compound; symmetry; system; functional; formation energy per atom [eV atom⁻¹]; measured
AuBe5-type ZrNi5; -; -; DFT-r2SCAN; -0.30; formation enthalpy -209.9 kJ/mol (powder, calorimetry)
Cu2Cr3SbSe8; R-3m; -; DFT-r2SCAN; -0.60; -
Co3Al2Si; P-3m1; -; DFT-r2SCAN; -0.53; -
Na3Zn2IrO6; C2/m; -; DFT-r2SCAN; -1.50; -
Cs2NiPdCl6; P-6m2; -; r2SCAN+U; -1.44; -
NaPdCrF6; P42nm; -; r2SCAN+U; -2.52; -
CaTi2O4; Cmcm; -; DFT-r2SCAN; -3.23; -
BaCu2Te2; I4/mmm; spin polarisation off; DFT-r2SCAN; -0.81; -